DFT results

Q: What does hybrid DFT (HSE06) give for RbHgInBr6 (space group P312)?
A: The theoretical band gap is 3.32 eV.

Task: estimate the DFT (r2SCAN) result for bixbyite In2O3 (space group Ia-3) (+3% biaxial strain in the (111) plane, other dimensions held).
Answer: mean in-plane stress, positive in tension 9.705 GPa

Task: estimate the EAM (force field) result for Au7Cu (space group Fmmm, #69).
Answer: bulk modulus 165 GPa

Q: What does MS-PBEl give for ZrWS2Te2 (space group P3m1, #156) (at p = 4 GPa)?
A: The density of states within about 0.2 eV of the Fermi level is 0.394 states/eV per atom.

Task: estimate the DFT (PBEsol) result for ScPt2Ga (space group I4/mmm).
Answer: elastic constant C13 144.7 GPa, elastic constant C33 267.0 GPa, elastic constant C44 60.86 GPa, Drude plasma energy (mean over directions) 2.437 eV, Drude plasma energy (in the basal plane) 2.065 eV and Drude plasma energy (along c) 3.049 eV

Q: What does DFT (PBEsol) give for MnReGa2Si2 (space group Imma, #74)?
A: The bulk modulus is 196 GPa.

Task: estimate the r2SCAN+rVV10 result for TaAuPtNi (space group I-4m2).
Answer: formation energy -0.32 eV per atom

Q: What does DFT (PBEsol) give for AgHg2InS4 (space group I-42m) (+3% uniaxial strain along [001], other dimensions held) (remark: without LO-TO splitting)?
A: The highest zone-center phonon is 286 cm⁻¹.

Task: estimate the hybrid DFT (HSE06) result for HfZr2TaN4 (space group P3m1, #156).
Answer: theoretical band gap 0.00 eV

Q: What does WC give for PtNiSi (space group F-43m) (on the lattice of PtPdSi) (remark: doubtful)?
A: The magnetic moment is 0.00 μB per atom.

Q: What does PET-OMat-S+D3(BJ) (machine-learned potential) give for ordered Mg0.2Cd0.2Zn0.6Te (space group R3m, #160)?
A: The bulk modulus is 43 GPa.

Task: estimate the GFN1-xTB (tight binding) result for ordered In0.25Ga0.75P0.75As0.25 (space group R3m, #160) (under biaxial strain of -1.5% in the (0001) plane, other dimensions fixed).
Answer: lowest optical phonon at the zone centre (negative if imaginary) 30.88 cm⁻¹

Q: What does r2SCAN+D3(BJ) give for BrF5 (space group Cmc21) (at 4.5 GPa)?
A: The lattice constant a is 5.962 Å, the lattice constant b is 6.684 Å, the lattice constant c is 7.499 Å, the density is 3.888 g/cm³, the mean distance to the nearest neighbour is 1.763 Å and the shortest distance from F to its first shell of neighbours is 1.709 Å.
In the lab, BrF5 (Cmc21) at ambient pressure shows a density of 3.09 g/cm³ (212 K).

Q: What does DFT (PBEsol) give for orthorhombic SrCuO2 (at p = 7.5 GPa)?
A: The theoretical band gap is 0.00 eV.
In experiments on SrCuO2 (Cmcm) at ambient pressure, the band gap is 1.42 eV (single crystal, 300 K, polarized absorption).

Task: estimate the r2SCAN-L result for Hf2GeN (space group P6_3/mmc, #194) ((0001) in-plane biaxial strain of +2.4%).
Answer: density of states within about 0.2 eV of the Fermi level 0.426 states/eV per atom and mean in-plane stress, positive in tension 5.026 GPa

Q: What does PET-OMat-S+D3(BJ) (machine-learned potential) give for Hf3Se2S3Te (space group P1, #1)?
A: The formation energy is -1.43 eV per atom.